crystal & symmetry & system & functional & remark & result & experiment \\
\hline
CsLuTe2 & P-3m1 & (0001) surface plane & r2SCAN+rVV10 & - & surface energy 0.47 J/m2 & - \\
ErFI4Na2 & Immm & - & DFT-r2SCAN & - & volume 37.5 Å³/atom & - \\
InLuNi & P-62m & - & DFT-r2SCAN & - & energy of formation -0.53 eV/atom & - \\
O3RbV & Pbcm & - & DD-r2SCANH with spin-orbit coupling & - & computed band gap 6.43 eV & band gap = 3.1 eV (powder, 295 K, diffuse reflectance) \\
GaLiS4Ti & I-4 & - & G0W0 from r2SCAN & - & computed band gap by G0W0 2.86 eV & - \\
AlF6Rh & R-3 & - & DD-r2SCANH with spin-orbit coupling & - & computed band gap 7.21 eV & - \\
CaSi2Th & Pmmn & - & r2SCAN+rVV10 & - & energy of formation -0.64 eV/atom & - \\
Cl4Cs2Pd & I4/mmm & - & DFT-HSE06 & - & computed least direct gap 3.39 eV & - \\
chalcopyrite CuGaSe2 & I-42d & neutral selenium vacancy (VSe), Se-rich limit & r2SCAN+rVV10 & - & defect formation energy 2.96 eV & - \\
InSn2TaO8 & C2/c & - & DFT-r2SCAN & - & binding energy of a hydrogen-like donor 17.28 meV; orbital radius of a hydrogen-like donor 23.0 Å; static permittivity that screens a point charge 18.1 & - \\
K3O4V & P213 & - & DFT-r2SCAN & - & electron self-trapping energy 1.23 eV; depth of the self-trapped electron's level 2.59 eV; depth of the level of an electron self-trapped on V 2.59 eV & - \\
SbYZr & I4/mmm & - & r2SCAN+rVV10 & - & volume 25.1 Å³/atom & - \\
RhTeY & F-43m & - & r2SCAN+rVV10 & - & energy of formation -1.25 eV/atom & - \\
tetragonal InTe2Tl & - & - & DFT-HSE06 & - & computed least direct gap 1.10 eV & - \\
Cs2CuHS2 & P21/m & - & DFT-HSE06 & - & computed band gap 2.74 eV & - \\
LiO12P3Ti2 & R-3c & - & DFT-r2SCAN & - & net moment 0.00 μB/atom & - \\
Ba3Mg2 & P4/mbm & - & DFT-PBEsol & - & density 3.39 g/cm³; states at Fermi level 1.28 per eV per atom & - \\
K3NbS4 & Pnma & phosphorus replacing sulfur (PS) & the study of a defect (r2SCAN+rVV10, against HSE06's band edges, with one trapped carrier's self-interaction removed) & - & defect's formation energy in mid-gap, under the growth that favours it 1.39 eV; peak energy of the acceptor's emission 0.99 eV & - \\
Pt2ScSi2 & C2/m & - & DFT-PBEsol & - & volume 16.3 Å³/atom & - \\
+0.42%-strained Si with Al concentration 1.5×10¹³ cm⁻³ & - & - & VASP (r2SCAN) & the next with an even envelope & splitting to the next level 30.5 meV & - \\
BaO5Os & P4 & non-spin-polarized & r2SCAN+rVV10 & - & volume 15.2 Å³/atom & - \\
SnTh2 & P63/mmc & (10-12) surface plane & DFT-PBE & - & surface energy 1.14 J/m2 & - \\
Ba3OTe & Pnma & - & r2SCAN+rVV10 & - & energy of formation -1.83 eV/atom & - \\
P2S6Zn2 & C2/m & - & DFT-HSE06 & - & computed band gap 3.19 eV & optical gap = 3.3 eV (taking the gap as direct, at room temperature, from a Tauc plot of absorption, on a single crystal) \\